Computed values

compound  space group  case  method  remark  result  experimental value
KGaF4  I-4m2  -  revPBE  -  directionally averaged hole effective mass (harmonic mean) 4.678 m0  -
MnAl2Te4  #42  -2.4% biaxial strain in the (001) plane  DFT-PBE  doubtful  directionally averaged hole effective mass (harmonic mean) 0.346 m0  -
InGa4AlAs6  R3  on the lattice of InGa4AlP6  r2SCAN+D4  -  directionally averaged hole effective mass (harmonic mean) 0.232 m0  -
In4YSc3N8  #156  -  DFT-r2SCAN  -  directionally averaged hole effective mass (harmonic mean) 1.977 m0  -
3R-molybdenum diselenide  -  -  rev-vdW-DF2  -  directionally averaged hole effective mass (harmonic mean) 0.947 m0  MoSe2 (P63/mmc): hole mass 0.6 m_e (monolayer, 80 K, micro-ARPES)
SnGeSb4Te8  -  sheet, +2% uniaxial strain along a shortest lattice vector  rev-vdW-DF2  -  directionally averaged hole effective mass (harmonic mean) 0.434 m0  -
In5Cl9  #167  -  DFT-PBEsol  doubtful  directionally averaged hole effective mass (harmonic mean) 2.879 m0  -
Cs2S3 (dicesium trisulfide)  #36  -  PBE+D3  -  directionally averaged hole effective mass (harmonic mean) 3.547 m0  -
NaLaTi2O6 (sodium lanthanum titanate)  #38  +1.2% biaxial strain in the (010) plane  DFT-PBE  doubtful  directionally averaged hole effective mass (harmonic mean) 1.212 m0  -
Ta3NbN4O4  #8  -3% biaxial strain in the (100) plane  DFT-r2SCAN  doubtful  directionally averaged hole effective mass (harmonic mean) 1.172 m0; strain energy E_s 27.21 meV atom⁻¹  -
wurtzite gallium(III) phosphide  -  +1.6% uniaxial strain along [11-20]  PW91  -  directionally averaged hole effective mass (harmonic mean) 0.258 m0  unstrained GaP (F-43m): hole mass 0.67 m_e (300 K)
InGa3N4  #6  +1% uniaxial strain along [010]  SCAN  -  directionally averaged hole effective mass (harmonic mean) 0.371 m0; strain energy E_s 0.789 meV atom⁻¹; σ (uniaxial, tension positive) 2.363 GPa  -
Sr2CP2Cl2  C2/m  -  DFT (LDA)  -  directionally averaged hole effective mass (harmonic mean) 0.722 m0  -
ScYO3  R32  -  DFT-r2SCAN  doubtful  directionally averaged hole effective mass (harmonic mean) 1.955 m0  -
Ba2LaTaO6  #148  +4.5% biaxial strain in the (0001) plane  DFT-PBE  doubtful  directionally averaged hole effective mass (harmonic mean) 2.711 m0  -
Ge6SiO8  #186  -  DFT-PBE  doubtful  directionally averaged hole effective mass (harmonic mean) 3.420 m0  -
Ge3Si3N8  #166  -  DFT-PBE  -  directionally averaged hole effective mass (harmonic mean) 0.837 m0  -
BaCaSn2O6  #123  -  DFT-PBEsol  doubtful  directionally averaged hole effective mass (harmonic mean) 1.038 m0  -
Al2PAs  Cm  -  DFT-PBE  -  directionally averaged hole effective mass (harmonic mean) 0.328 m0; polycrystalline shear modulus in the Voigt-Reuss-Hill approximation 43.37 GPa; aggregate Young's modulus Y (VRH) 109.0 GPa; ν_H 0.257; hardness (Vickers, empirical estimate) 6.549 GPa  -
LuGa2AlS6  #146  -  WC  -  directionally averaged hole effective mass (harmonic mean) 1.070 m0  -
Zn3In2GeO8  #8  -  mBJ  doubtful  directionally averaged hole effective mass (harmonic mean) 1.785 m0  -
Sc2InGa3N6  #6  -1% biaxial strain in the (001) plane  DFT-PBEsol  -  directionally averaged hole effective mass (harmonic mean) 0.837 m0; strain energy E_s 3.378 meV atom⁻¹; average in-plane stress (tensile positive) -4.979 GPa  -
Hf3SiO8  #12  -  optB88-vdW  -  directionally averaged hole effective mass (harmonic mean) 2.511 m0  -
Zr3Si3N8  #5  -  GLLB-SC  doubtful  directionally averaged hole effective mass (harmonic mean) 1.764 m0  -